Simulation summary

compound, space group, system, method, remark, result, observed
CoNiCu2, "P-6m2, hexagonal", -, SevenNet-l3i5 (machine-learned potential), -, formation energy from the elements 0.08 eV atom⁻¹, -
AlB5N6, "P3m1, trigonal", at 3 GPa, DFT-PBEsol, without LO-TO splitting, highest Γ-point phonon frequency 1255 1/cm, -
HfZr2Pt4Bi4, "I-42m, tetragonal", -, PET-OMAD-S (machine-learned potential), -, elastic stiffness c44 40.69 GPa; Voigt-Reuss-Hill Poisson ratio ν_VRH 0.340; polycrystalline longitudinal sound velocity 3.534 km s⁻¹; isotropic aggregate VS 1.740 km s⁻¹; θD from elastic constants 201.2 K, -
RbAlP, "C2/m, monoclinic", -, hybrid DFT (HSE06), -, computed minimum direct band gap 1.619 eV, -
Cr4Mg, I4/m, -, LAK, doubtful: it includes the strain energy of another functional's geometry, formation energy from the elements 0.80 eV atom⁻¹, -
Mg6SnAl, P4/mmm, +1.5% biaxial strain in the (100) plane, DFT (r2SCAN), -, cell volume per atom 21.7 Å³ per atom, -
ZrTi2Pt3Si3, "P3m1, trigonal", +2% biaxial strain in the (0001) plane, hybrid DFT (HSE06), -, computed minimum direct band gap 2.202 eV; harmonic average of the effective mass of holes over crystal directions 0.577 m₀; total energy per atom referenced to zero strain 13.71 meV atom⁻¹; ⟨σ∥⟩ (tension positive) 6.331 GPa, -
2H-ScCuO2, "P63/mmc, hexagonal", +4.5% shear strain between [11-20] and [1-100], rigid-ion Morse (force field), -, total energy per atom referenced to zero strain 3.620 meV atom⁻¹; shear stress 3.074 GPa, -
Rb2KAu3Bi2, "R-3m, rhombohedral", +1.5% shear strain between [0001] and [11-20], WC, doubtful, harmonic average of the effective mass of holes over crystal directions 0.398 m₀, -
MnBAsO, "Pmc21, orthorhombic", at 6 GPa, rMS-RPBEl, -, max. atomic spin moment ms 3.482 μB, -
YCuO3, R-3c, -, DFT-PBEsol, -, formation energy from the elements -2.09 eV atom⁻¹, -
ZnGaSnAs3, Imm2, -, hybrid DFT (HSE06), -, formation energy from the elements -0.29 eV atom⁻¹, -
LaMnGe, "P4/nmm, tetragonal", -2% uniaxial strain along [001], hybrid DFT (HSE06), -, electronic density of states near the Fermi level (within about 0.2 eV) 0.351 states/eV per atom; spin polarization near the Fermi level -41.74 %; max. atomic spin moment ms 3.958 μB, "unstrained LaMnGe (P4/nmm): ordered moment 2.41 μB (for Mn, 280 K, neutron powder diffraction)"
CsCdBiBr6, "P312, trigonal", -, DFT (LDA), -, formation energy from the elements -1.29 eV atom⁻¹, -
Sn2As2Te5, "P-3m1, trigonal", P-3m1 order with 14% unlike pairs, rev-vdW-DF2, -, cell volume per atom 30.1 Å³ per atom, -
MnAg2Sn, "Fm-3m, cubic", on the lattice of MnPd2Sn, OFR2, -, electronic density of states near the Fermi level (within about 0.2 eV) 0.314 states/eV per atom; mean Fermi velocity ⟨vF⟩ 7.638 10⁵ m/s; spin polarization near the Fermi level -31.31 %; max. atomic spin moment ms 3.833 μB, -